With r2SCAN, we obtain for Li₄Ti₃O₈ (space group C2, No. 5) a volume per atom of 9.5 Å^3/atom. Calculations on rutile-type CrO₂ with r2SCAN yield a volume per atom of 9.4 Å^3/atom. As measured, CrO2 (P42/mnm) has a volume of 9.50 Å³/atom (diffraction). Calculations on K₂Ag₂SnSe₄ (space group P2/c, No. 13) with r2SCAN+rVV10 yield a volume per atom of 27.5 Å^3/atom. In the lab, it shows a volume of 27.74 Å³/atom (diffraction). With r2SCAN+rVV10, we obtain for GaGeAsSe (space group P-3m1, No. 164) a volume per atom of 24.4 Å^3/atom. With r2SCAN, we obtain for BaPd₂Zn₃ (space group Cmcm, No. 63) a volume per atom of 20.0 Å^3/atom. With r2SCAN, we obtain for Ca2PbO4 (space group Pbam) a volume per atom of 13.8 Å^3/atom. When it is measured, the volume is 13.73 Å³/atom (diffraction). With r2SCAN, we obtain for YCo₄B (space group P6/mmm, No. 191) a volume per atom of 12.3 Å^3/atom. In experiments on it, the volume is 12.54 Å³/atom (diffraction). Calculations on Na₂C₂O₅ (space group C2, No. 5) with HSE06 yield a volume per atom of 12.2 Å^3/atom.